Simulation summary

hybrid DFT (HSE06) gives rhombohedral Al7Sb5As2 [R3m, No. 160] (under 1.5 GPa pressure) a calculated band gap of 1.22 eV.

r²SCAN+SOC gives hexagonal Y3RuGa3Ge2 [P-62m, No. 189] a volume of 19.7 Å³ per atom.

r²SCAN+rVV10 gives trigonal NbW2MoS8 [P3m1, No. 156] a density of 6.103 g/cm³, a mean distance to the nearest neighbour of 2.422 Å, a lattice constant a of 3.212 Å, a lattice constant c of 24.77 Å and a mean distance from the S site to its 3 nearest neighbours of 2.422 Å.

optB86b-vdW predicts that hexagonal boron iodide (BI3) [P63/m, No. 176] (under 8 GPa pressure) has an electron effective mass of 0.62 electron masses.

PET-OMat-S (machine-learned potential) predicts that tetragonal Fe3Ni4Si [I4/mmm, No. 139] has a formation energy of -0.19 eV per atom.

WC predicts that tetragonal Mn2NiAl3 [P4/mmm, No. 123] has a density of states within about 0.2 eV of the Fermi level of 0.489 states/eV per atom, a spin polarisation near the Fermi level of -30.64 % and a largest spin moment on one atom of 2.121 μB.

HSE06+D3(BJ) predicts that Ge3S2Se2Te2 [P3m1] has a density of states within about 0.2 eV of the Fermi level of 0.377 states/eV per atom.

MACE-MPA-0 (machine-learned potential) predicts that orthorhombic Al2BiSbO8 [Immm, No. 71] has a bulk modulus of 191 GPa.

rVV10 gives triclinic C14H12N2Se4 [P-1, No. 2] a density of states within about 0.4 eV of the Fermi level of 0.107 states/eV per atom.

DFT (r2SCAN) predicts that InGa3Al3As7 [R3m] has a volume of 23.6 Å³ per atom.

DFT (r2SCAN) gives Ba2ZnUO6 [Fm-3m] a volume of 14.8 Å³ per atom.

hybrid DFT (HSE06) predicts that tetragonal Ni12AlP3 [P4/mmm, No. 123] (biaxially strained by +0.8% in the (100) plane) has a volume of 10.5 Å³ per atom.

hybrid DFT (HSE06) gives trigonal ordered In0.625Ga0.25Al0.125N [P3m1, No. 156] a lattice constant a of 3.393 Å, a lattice constant c of 22.15 Å, a density of 6.413 g/cm³, a mean distance to the nearest neighbour of 2.020 Å, a shortest distance from Ga to its first shell of neighbours of 1.926 Å and a longest distance from Ga to its first shell of neighbours of 2.043 Å.

In the lab, BeO (wurtzite (B4), P63mc) shows a bulk modulus of 249 GPa (300 K, ultrasonic). MACE-MPA-0 (machine-learned potential) predicts that BeO [Fm-3m] has a bulk modulus of 214 GPa.

DFT (r2SCAN) gives tetragonal ZrAg5 [P4/mmm, No. 123] a calculated band gap of 0.00 eV.

rev-vdW-DF2 predicts that triclinic PdS6Br2 [P-1, No. 2] (uniaxial [001] strain of +0.5%) has a hole mass (harmonic mean over directions) of 1.245 m_e, an energy relative to the unstrained cell of 0.022 meV/atom and a uniaxial stress, positive in tension of 0.079 GPa.

DFT-PBEsol gives monoclinic strontium superoxide (SrO4) [P2/m, No. 10] (remark: doubtful: a missing or small moment may come from starting with too little spin, or none) a formation energy of -1.05 eV per atom.

hybrid DFT (HSE06) predicts that monoclinic Zr2TaC2 [C2/c, No. 15] has a volume of 14.6 Å³ per atom.

DFT (LDA) gives cubic MgLa3O [Pm-3m, No. 221] (under 1 GPa pressure) a density of states within about 0.2 eV of the Fermi level of 0.791 states/eV per atom.

As measured, unstrained Mg2SiO4 (Pnma) has a volume of 10.34 Å³/atom (diffraction). DFT (r2SCAN) predicts that Mg2SiO4 [P-3m1] (-2.25% uniaxial strain along [1-100]) has a volume of 10.3 Å³ per atom.

v2-sregTM gives monoclinic Al6As5Sb [Pm, No. 6] an onset of strong absorption (10 per μm) of 2.865 eV, a reflectance at 589 nm of 31.14 %, a refractive index at 589 nm of 3.525, an extinction coefficient at 589 nm of 0.032, a refractive index at 193 nm of 1.193 and an extinction coefficient at 193 nm of 2.605.

DFT-PBEsol gives Ni3Cu2Zn3 [Immm] a formation energy of -0.17 eV per atom.

hybrid DFT (HSE06) gives trigonal Ti2CoPd2Si4 [P-3m1, No. 164] (uniaxial [11-20] strain of -0.8%) a volume of 15.3 Å³ per atom.

PET-OMAD-S (machine-learned potential) gives Ga4Al2N5Sb [Cm] (remark: doubtful: it relaxed to a cell whose proportions differ from the given one's by over 8%) a lowest optical phonon at the zone centre (negative if imaginary) of 63.97 cm⁻¹.

r²SCAN+SOC predicts that Sc2TiN3 [Cmmm] has a calculated band gap of 0.00 eV.

DFT (r2SCAN) predicts that hexagonal vanadium disilicide has a density of states within about 0.2 eV of the Fermi level of 0.545 states/eV per atom.

PET-OMat-S+D3(BJ) (machine-learned potential) gives rhombohedral ordered Ga0.75Al0.25As0.75Sb0.25 [R3m, No. 160] (biaxially strained by +2.4% in the (0001) plane) a volume of 25.2 Å³ per atom.

PET-OMAD-S (machine-learned potential) predicts that orthorhombic Mg3In2Ga3 [Immm, No. 71] has a formation energy of -0.08 eV per atom.

DFT-PBEsol gives a sheet of magnesium iodide (MgI2) an ionization energy of 6.39 eV.

rev-vdW-DF2 predicts that PtNO2F6 [Cmmm] (at 8 GPa) has a volume of 10.8 Å³ per atom.

DFT-PBEsol predicts that tetragonal Pt4AuNi5 [P4/mmm, No. 123] has a magnetic moment of 0.44 μB per atom.

PET-OMAD-S (machine-learned potential) gives YScNb3C4 [Cm] (-2.4% biaxial strain in the (001) plane) a volume of 12.8 Å³ per atom.